SevenNet-0 (machine-learned potential) predicts that NaLiTaNbO6 in R3 has an E_f of -2.6 eV/atom.
PET-OMAD-S (machine-learned potential) gives gallium at the silicon position (site 1 of 4) in Si6C5Ge in Pmm2 (1 out of 24) a substitutional energy of 0.8 eV.
HSE06@PBE gives a two-dimensional (2D) nanosheet of 1T-SnSe2 in P-3m1 (2 layers thick) an IP of 6.4 eV.
r²SCAN predicts that the (11-20) ordered CdS0.6Se0.2Te0.2 surface in R3m (film thickness 8.5 Å) has an IP of 5.9 eV.
r²SCAN gives the (001) MoAlB MAB phase surface (film thickness 4.6 Å) a mean nearest-neighbour (NN) spacing of 2.136 Å, a vertical distance between the film's topmost and bottommost nuclei of 3.201 Å and a shortest interatomic distance d_min of 1.746 Å.
GGA-PBE gives GeSnO4 in P21/c a theoretical energy gap of 0.8 eV.
PET-OMAD-S (machine-learned potential) predicts that the (111) NiAg3 surface in Pm-3m (film thickness 9.0 Å) has a surface energy σ of 1.2 J/m^2.
r2SCAN+SOC gives HfTaCN in P1 a density of electronic states g(E) within roughly 0.4 eV on either side of the Fermi level of 0.236 states/eV per atom.
r²SCAN predicts that the (010) B27 TiSi surface (film thickness 7.3 Å) has an E_vac − EF of 4.0 eV.
GGA-PBEsol gives a (100)-oriented slab of LaCuAl3 (approx. thickness 8 Å, Ni instead of the outermost Cu) a theoretical energy gap of 0.0 eV.
GGA-PBEsol predicts that ordered Cs0.5Rb0.5O in Imm2 has an orientationally averaged electronic relative permittivity εr,∞ of 3.039 and a static refractive index n(0) averaged over directions of 1.743.
GGA-PBE gives the (10-10) ε-TaN surface in P-62m (film thickness 15.1 Å) a surface energy σ of 3.3 J/m^2.
GGA-PBE predicts that thallium at the barium position in cubic perovskite BaSnO3 (1 out of 8) has a M_tot per cell of 0.926 μB and a maximum atom-resolved spin moment of 0.263 μB.
LDA gives ScYAlN3 in P3m1 a V/N of 11 Å^3/atom.
PET-OMAD-S (machine-learned potential) gives a neutral gallium vacancy defect (site 1 of 3) in ordered In0.375Ga0.625As in Amm2 (32-atom host supercell, chemical potentials taken from the elemental phases) an energy of formation of 2.9 eV.
HSE06@PBE gives ordered Mg0.5Zn0.5O in Pmn2_1 a theoretical energy gap of 3.7 eV. Experimentally, Mg0.5Zn0.5O (alloy, P63mc) has a band gap of 4.5 eV (film).